Compound; Space group; System; experimental value; Functional; Remark; Calculated energy gap [eV]
cubic SbNa3; Fm-3m; -; SbNa3 (hexagonal, Na3As type, P63/mmc): band gap = 1.1 eV (n-type); BLYP; -; 0.34
monoclinic Ga4CaO7; #15; ε_biax = -2% in the (001) plane; -; HSE06@PBE; -; 4.31
chalcopyrite MgSiN2; -; -; MgSiN2 (Pna21): band gap = 5.6 eV (X-ray emission and absorption); r²SCAN; -; 4.04
trigonal TiO2; #154; -; TiO2 (TiO2(B)): band gap = 3.0 eV (n-type); LDA; -; 3.50
zinc-blende GaAs; -; -; band gap = 1.43 eV (zincblende); GGA-PBEsol; -; 0.41
tetragonal RuHfCa2O6; #123; same cell size and shape as Sr2HfRuO6; -; HSEsol; -; 0.00
ZrHfS3Se; P3m1; -; -; LDA; -; 0.30
SbOH; Fddd; at 9 GPa; -; AM05; -; 0.00
InAl4P2As3; R3m; +2% uniaxial strain along [0001], other dimensions held; -; PBE+D3(BJ); -; 0.83
monoclinic MnCuO2; -; -; -; PBE+U; not the ground state; 0.74
rhombohedral GaInO3; #155; ε_biax = -1.5% in the (11-20) plane; unstrained GaInO3 (β-Ga2O3 type, C2/m): band gap = 3.3 eV (approximate); TPSS; -; 1.54
cubic BiLi3; #225; P = 2 GPa; BiLi3 (Fm-3m) at ambient pressure: band gap = 0.7 eV (thermal gap); HSE06+D3(BJ); -; 0.86
chalcopyrite InCuSe2; -; +2.25% strain applied along the [110] axis; unstrained InCuSe2 (chalcopyrite, I-42d): band gap = 1.02 eV (300 K); GGA-PBE; -; 0.00
rhombohedral AlBiO3; #148; -; -; GGA-PBEsol; -; 2.94
rhombohedral TiPbO3; #160; -; -; GW (G₀W₀@LDA); -; 3.58
Al3P2As; P3m1; on the lattice of Ga3P2As; -; HSE06; -; 2.04
orthorhombic CdPt3O6; #65; same cell size and shape as Pt3ZnO6; -; HSE06@PBE; -; 1.31
tetragonal Au2InN; #123; same cell size and shape as NaAu2N; -; LDA; -; 0.00
tausonite (TiSrO3); -; -; band gap = 3.2 eV (cubic perovskite); r²SCAN; -; 2.33
orthorhombic FeCo; #38; ε_biax = -1.2% in the (100) plane; unstrained FeCo (phase not stated): band gap = 0 eV (metallic, no gap); GGA-PBEsol; -; 0.00
beta-Si3N4; #176; P63/m symmetry prior to optimization; Si3N4 (amorphous): band gap = 5.0 eV (stoichiometric); HSE06@PBE; -; 5.68
MnFe2PtGe2; P3m1; on the lattice of MnFe2NiGe2; -; GGA-PBE; -; 0.00
tetragonal Zr2BiNaO6; #123; same cell size and shape as NaBiTi2O6; -; WC; -; 2.28
hexagonal FeAs; #194; P63/mmc symmetry prior to optimization; FeAs (Pnma): band gap = 0 eV (metallic, no gap); GGA-PBEsol; -; 0.00
tetragonal IrNiGe; #129; same cell size and shape as RuIrGe; -; GGA-PBE; -; 0.00
trigonal ZrNbC; #156; -; -; GGA-PBE; -; 0.00
PbO; -; ultrathin sheet; -; HSE06@PBE; -; 3.52
trigonal Mo2S2SeTe; #156; ε_biax = -1.5% in the (0001) plane; -; HSE06@PBE; -; 0.92
orthorhombic SnSi3Ge4; #25; -; -; GGA-PBEsol; -; 0.18
trigonal As5SbSe2Te7; #156; -; -; r²SCAN+rVV10; -; 0.15
trigonal CrMoW2N4; #164; -3% strain applied along the [0001] axis; -; vdW-DF-cx; doubtful; 0.00
Al3As2Sb; P3m1; -4.5% biaxial strain in the (11-20) plane, other dimensions held; -; GW (G₀W₀@PBE); -; 0.83